{"formula": "Ta2O5", "sg": "C2/m", "case": "+2% biaxial strain in the (100) plane", "experiment": "unstrained Ta2O5 (Amm2): band gap 4.0 eV (powder, diffuse reflectance)", "xc": "DFT (r2SCAN)", "calculated smallest direct gap [eV]": 3.808}
{"formula": "OsBi2", "sg": "Pnnm", "xc": "DFT-PBEsol", "Hill-averaged shear modulus GH [GPa]": 67.32, "E_VRH [GPa]": 168.4, "Poisson's ratio νH in the Hill approximation": 0.251, "longitudinal sound velocity vl (polycrystalline) [km/s]": 3.786, "polycrystalline transverse sound velocity [km/s]": 2.184, "Debye temperature from elastic wave velocities [K]": 250.8}
{"formula": "MgLaNi2P2", "sg": "P-3m1", "xc": "HSEsol", "electronic density of states near the Fermi level (within about 0.2 eV) [states/eV per atom]": 0.325}
{"formula": "TiMnRhGe", "sg": "F-43m", "xc": "DFT (r2SCAN)", "formation energy from the elements [eV/atom]": -0.5}
{"formula": "Mo3Se4Te2", "sg": "P-3m1", "xc": "rVV10", "calculated band gap [eV]": 0.0}
{"formula": "Ni3Ga2Ge", "sg": "P-3m1", "xc": "SevenNet-0 (machine-learned potential)", "atomic volume [Å³ per atom]": 12}
{"formula": "In2Al2PSbAs2", "sg": "Pm", "xc": "DFT-PBEsol", "formation energy from the elements [eV/atom]": -0.2}
{"formula": "Ca2AgMg", "sg": "Amm2", "xc": "SevenNet-l3i5 (machine-learned potential)", "formation energy from the elements [eV/atom]": -0.2}